Simulation summary

According to r²SCAN+rVV10, BaY2WTe6 [P21/m] has a computed electronic band gap of 0.00 eV.
At the r2SCAN level, Al2PtSc [P4/mmm] shows a computed electronic band gap of 0.00 eV.
At the HSE06+D3 level, MnBiO3 [Cc] shows a computed electronic band gap of 1.94 eV. Experimentally, MnBiO3 (monoclinic distorted perovskite, C2/c) has a band gap of 0.9 eV (powder, soft X-ray emission and absorption).
According to r²SCAN+rVV10, MgSe [F-43m] has a computed electronic band gap of 2.91 eV. Experiment gives MgSe (zincblende, F-43m) a band gap of 4.0 eV.
According to r2SCAN, Ti4Mn2C5As [P63/mmc] has a computed electronic band gap of 0.00 eV.
According to HSE06, Al6In5SmO18 [Pmc21] (remark: 4f levels left out) has a computed electronic band gap of 4.28 eV.
At the HSE06 level, Y9Sb7O24 [R3] shows a computed electronic band gap of 4.06 eV.
According to PBEsol, W4Ti3B8 [P42mc] has a computed electronic band gap of 0.00 eV.
According to r²SCAN+rVV10, InCu5O4 [P21/c] has a computed electronic band gap of 0.11 eV.
According to r²SCAN+U, WMn2O5 [C2/m] has a computed electronic band gap of 1.95 eV.
According to r²SCAN+rVV10, C8HS [P1] (spin-paired calculation) has a computed electronic band gap of 0.22 eV.
According to r2SCAN, GaCoFe14Ge4 [I-4] has a computed electronic band gap of 0.00 eV.
According to r²SCAN+U, MoV2O5 [C2/m] has a computed electronic band gap of 0.00 eV.
According to r²SCAN+rVV10, InCr2As3 [Cmc21] has a computed electronic band gap of 0.00 eV.
At the DD-RSH-CAM with spin-orbit coupling level, RbBF4 [Pnma] shows a computed electronic band gap of 15.52 eV.
At the r2SCAN level, CaC2 [R-3m] shows a computed electronic band gap of 0.00 eV.
At the HSE06 level, Ga3InN4 [Pmn21] shows a computed electronic band gap of 2.35 eV. When In0.25Ga0.75N (alloy, wurtzite, P63mc) is measured, the band gap is 2.71 eV (film, spectroscopic ellipsometry).
At the PBEsol level, Al4LaSi3 [Cmcm] shows a computed electronic band gap of 0.00 eV.
According to HSE06, AlB3C3 [C2/m] has a computed electronic band gap of 2.26 eV.
According to HSE06, AlMoSiO5 [Pmc21] has a computed electronic band gap of 3.38 eV.
At the r²SCAN+rVV10 level, AuS [C2/m] (spin-paired calculation) shows a computed electronic band gap of 0.56 eV.
According to r²SCAN+U+rVV10, Fe2HfSe4 [C2/m] has a computed electronic band gap of 0.72 eV.
At the r2SCAN level, ScY3O6 [Pm] shows a computed electronic band gap of 4.27 eV.
According to r2SCAN, Bi2Ag3Cs3 [I-43m] has a computed electronic band gap of 0.25 eV.